DFT results

Within rev-vdW-DF2, Ge2Al2Se5 (space group P-3m1) is found to have a density ρ of 4.975 g cm⁻³, a mean nearest-neighbor separation of 2.654 Å, a lattice parameter a of 3.806 Å, a cell parameter along the c axis of 15.81 Å and an average nearest-neighbor distance at the 3-coordinate Al site of 2.503 Å.

Within DFT (PBEsol), Ti2ZrHfBa4O12 (space group I4/mmm, #139) (+0.5% biaxial strain in the (001) plane) is found to have a lattice parameter a of 8.176 Å, a cell parameter along the c axis of 8.178 Å, a density ρ of 6.723 g cm⁻³, a mean nearest-neighbor separation of 2.183 Å, a shortest bond length from Zr to its first coordination sphere of 2.053 Å and a maximum first-shell Zr–neighbour separation r_max of 2.109 Å.

Ag4CuPdIn2 (space group Pmm2) was studied in DFT (PBE), where its enthalpy of formation equals -0.09 eV atom⁻¹.

A 2D slab of MoTiWS6 (-0.5% uniaxial strain in its plane, at right angles to a shortest lattice vector) was studied in optB86b-vdW, where its ionization potential (IP) equals 6.27 eV.

In3GaSe2S2 (space group P3m1) (-1.5% biaxial strain in the (0001) plane) was studied in PET-MAD-S 1.6+D3(BJ) (machine-learned potential), where its ΔE vs. the undeformed cell equals 3.834 meV atom⁻¹ and its mean in-plane normal stress in the tension-positive convention equals -1.596 GPa.

Within PBE+D3(BJ), 1T-HfSe2 (space group P-3m1) (+3.6% shear strain between [11-20] and [0001]) (remark: doubtful: the gap is so narrow that the bands may be inverted) is found to have a hole eff. mass (directional harmonic avg.) of 0.304 m0.

Within r2SCAN meta-GGA, AlGa7P3As5 (space group Cm, #8) (remark: doubtful: it includes the strain energy of another functional's geometry) is found to have an enthalpy of formation of -0.49 eV atom⁻¹.

Experimentally, unstrained BiFeO3 (R3c) has an ordered moment of 3.8 μB (for Fe, approximate). Within PBE+U, rhombohedral bismuth iron oxide (-2% uniaxial strain along [0001]) is found to have a highest spin moment of any atom of 4.119 Bohr magnetons.

Hf4AuCuAl6 (space group C2/m) was studied in PET-OMat-S (machine-learned potential), where its atomic volume equals 17.1 Å^3/atom.

When SiC (F-43m) is measured, the formation enthalpy is -62.7 kJ/mol (3C, 298 K). 3C-SiC (space group F-43m) was studied in DFT-LDA (remark: doubtful: it includes the strain energy of another functional's geometry), where its enthalpy of formation equals -0.28 eV atom⁻¹.

Within PBE+D3, SnSi4C5 (space group P3m1, #156) is found to have a hole eff. mass (directional harmonic avg.) of 0.600 m0.

AlGa2BP4 (space group Cm, #8) was studied in r2SCAN meta-GGA, where its conduction-band effective mass equals 0.43 m0.

AgAuCd2 (space group Fm-3m, #225) was studied in DFT-LDA, where its density of states within about 0.2 eV of the Fermi energy equals 0.239 states/eV per atom and its average Fermi velocity equals 14.79 10⁵ m/s.

Al3In4ScN8 (space group Pm, #6) was studied in PET-OMAD-S+D3(BJ) (machine-learned potential) (remark: without LO-TO splitting), where its top zone-centre optical mode equals 756 cm⁻¹.

MoSi3C4 (space group P3m1, #156) was studied in PET-MAD-S 1.6 (machine-learned potential), where its atomic volume equals 10.9 Å^3/atom.

Measurements on CdAg (Pm-3m) find a volume of 18.46 Å³/atom (diffraction). Within r2SCAN meta-GGA, B2 CdAg is found to have an atomic volume of 18.8 Å^3/atom.